Computed values

r2SCAN run on corundum-type In2O3 (space group R-3c) finished: incompressibility = 176 GPa [measured: bulk modulus = 215.1 GPa (hexagonal)]
r2SCAN run on hexagonal Nb2CN (space group P6_3/mmc, hexagonal) finished: incompressibility = 305 GPa
r2SCAN+rVV10 run on CuHg2GaTe4 (space group P-42m) finished: incompressibility = 49 GPa
r2SCAN+rVV10 run on hexagonal lithium phosphide (space group P6_3/mmc, hexagonal) finished: incompressibility = 43 GPa [measured: Li3P (hexagonal Na3As-type, P63/mmc): bulk modulus = 30 GPa (powder, 300 K, XRD pressure-volume data)]